Simulation summary

With HSE06, we obtain for Ce2PuBr8 (C2/m) a calculated minimum vertical gap between the valence and conduction bands of 0.24 eV.
With r2SCAN shifted to the HSE06 gap, we obtain for Sc2TeO6 (P321) a long-wavelength refractive index of 1.94, an ε∞ of 3.76, a refractive index at a wavelength of 589 nm of 1.97, a long-wavelength birefringence of 0.032, a Δn(589 nm) of 0.034 and a Vd of 42.
Calculations on TcH2Br6 (C2/c) with r2SCAN+rVV10 yield a Weiss temperature θW of -3.1 K.
With HSE06, we obtain for MnIBr4 (C2/c) a calculated VBM–CBM gap of 0.00 eV.
With r2SCAN, we obtain for AuF4 (Fdd2) a 11 component of the elastic stiffness tensor in Voigt notation of 52.1 GPa, a 12 component of the elastic stiffness tensor in Voigt notation of 40.5 GPa, a 13 component of the elastic stiffness tensor in Voigt notation of 12.7 GPa, a 22 component of the elastic stiffness tensor in Voigt notation of 62.3 GPa, a 23 component of the elastic stiffness tensor in Voigt notation of 16.5 GPa and a 33 component of the elastic stiffness tensor in Voigt notation of 36.6 GPa.
With r2SCAN, we obtain for Ca2Zn2In (C2/m) a lightness in the CIE L*a*b* color space of 82, a color coordinate a* of 0.00, a colour coordinate b* of 6 and a CIELAB chroma C* of 6.
Calculations on Cu3PSe4 (P-43m) with r2SCAN yield a volume of 20.5 Å³ per atom. In the lab, Cu3PSe4 (Pmn21) shows a volume of 20.45 Å³/atom (diffraction).
Calculations on Ba2Pd3AuIn4 (P-4m2) with r2SCAN yield an occupation n_5s per In atom of 1.4, an occupied In 5s band centre relative to EF of -5.46 eV, an occupation n_5p per In atom of 2.2 and an occupied In 5p band centre relative to EF of -2.45 eV.